Computed values

PBEsol gives a C-on-N substitution (C_N) in NZr2 (#136) (site fraction 1/8) a density of states within about 0.4 eV of the Fermi energy of 0.528 states/eV per atom.
r2SCAN predicts that the (100) surface of FeTa2O6 (P42/mnm) (7.2 Å film) has a net magnetization of 0.4 μB/atom.
PBE gives a neutral Bi-on-Sb antisite in a sheet of Bi2Sb2SeTe5 (20-atom cell) an EA of 4.5 eV.
vdW-DF-C09 predicts that a neutral vacant Au site (Va_Au) (next to 2 Ag, 6 Au and 3 In) in AgAu3In (#156) (simulation box of 30 atoms) (remark: doubtful) has a density of states within about 0.4 eV of the Fermi energy of 0.375 states/eV per atom.
MACE-MPA-0 (machine-learned potential) predicts that a Zr-on-Ta substitution (Zr_Ta) (site 2 of 3) in ordered Ta0.75Nb0.25N (#25) (site fraction 1/12) has a ΔE_sub of -0.5 eV.
PBE gives a neutral vacant Hf site (Va_Hf) (site 1 of 3) in CHf3N5Zr3 (#8) (simulation box of 36 atoms) a mean outward NN displacement Δr around the defect of 0.121 Å and a maximum host-atom displacement of 0.143 Å.
PET-OMAD-S (machine-learned potential) gives ordered Ge0.3Si0.7 (#44) an average volume per atom of 21 Å^3/atom.
PET-OMat-S (machine-learned potential) predicts that ordered Al0.75Ga0.25Sb0.25As0.75 (#160) has an isotropic aggregate VP of 5.123 km/s, an aggregate shear-wave velocity VS of 2.970 km/s and a Debye temperature derived from elastic moduli of 334.8 K.
PET-OMAD-S (machine-learned potential) gives a neutral Ti-on-Zr antisite defect (Ti_Zr) in ordered Hf0.25Zr0.5Ti0.25Si2 (#8) (pure-element reservoirs, 24-atom supercell) a formation energy E_f of 0.5 eV.
PET-MAD-S 1.6 (machine-learned potential) gives Al4SbAs3 (P-43m) a shear modulus (VRH average) of 36.49 GPa, a modulus of elasticity (Hill average) of 91.40 GPa, a highest zone-center phonon frequency of the computed cell of 379.4 cm⁻¹ and an enthalpy of mixing ΔH_mix from the F-43m end members AlAs and AlSb of 31.59 meV per atom.
TPSS predicts that a neutral Cu interstitial in GeSi2N4 (Cc) (28-atom cell) has a calculated max. energy gap near EF of 2.388 eV and a calculated E_LUMO − E_HOMO of 0.000 eV.
r2SCAN+D3(BJ) predicts that a Pb-on-Sb substitution (Pb_Sb) in BiSSbTe2 (#160) (site fraction 1/7) has an a of 4.203 Å, a unit-cell edge length c of 30.20 Å, an average distance from the dopant site to its 6 nearest neighbors of 3.067 Å and a change in cell volume per atom of 0.118 %.
SevenNet-0 (machine-learned potential) predicts that C7NNb8 (#164) has a ΔEf of -0.5 eV atom⁻¹.
PBEsol gives α-H2Mg (100) (11.2 Å thin film) a surface energy of 0.7 J m⁻².
In experiments on bulk SiO2 (quartz, P3121), the band gap is 9.0 eV (approximate). LAK gives the (0001) surface of α-quartz SiO2 (P3121) (5.5 Å film) a calculated band gap of 4.1 eV.
PET-OMat-S (machine-learned potential) predicts that Al2C6Ta7Ti (#156) has a bulk modulus B of 221 GPa.
PBEsol predicts that AgCl2Li (110) (#123) (10.7 Å thin film) has a calculated band gap of 1.3 eV.
When the (110) surface of ZnTe (F-43m) is measured, the surface energy is 0.56 J/m² ((110) face, fracture energy, fracture experiments). MACE-MPA-0 (machine-learned potential) gives the (110) surface of ZnTe (F-43m) (10.9 Å film) a surface energy of 0.2 J m⁻².
MACE-MPA-0 (machine-learned potential) predicts that a neutral vacant S site (Va_S) in NbSSe (#187) (pure-element reservoirs, 24-atom supercell) (remark: doubtful: it includes the strain energy of another functional's geometry) has a formation energy E_f of 2.5 eV.
mBJ gives a neutral As interstitial (As_i) in ordered AlP0.5As0.5 (#160) (simulation box of 28 atoms) (remark: doubtful) a calculated max. energy gap near EF of 0.826 eV.
LDA predicts that a 2D slab of ordered W0.5Mo0.5Te2 (#31) (1-layer slab) has a density of states within about 0.2 eV of the Fermi energy of 0.203 states/eV per atom.
Experimentally, O4SiZr (I41/amd) has a volume of 10.88 Å³/atom (diffraction). LDA predicts that O4SiZr (#3) has an average volume per atom of 16 Å^3/atom.
PBEsol gives a neutral vacant Se site (Va_Se) (next to 2 Ta and 1 Zr) in a sheet of HfSe6TaZr (simulation box of 27 atoms) a vertical distance between the top and bottom atoms of 3.429 Å, a mean outward NN displacement Δr around the defect of 0.398 Å and a maximum host-atom displacement of 0.490 Å.
PBE+D3(BJ) predicts that a 2D slab of ordered In0.5Ga0.5Se (#160) (3-layer stack) (remark: doubtful) has an EA of 4.9 eV.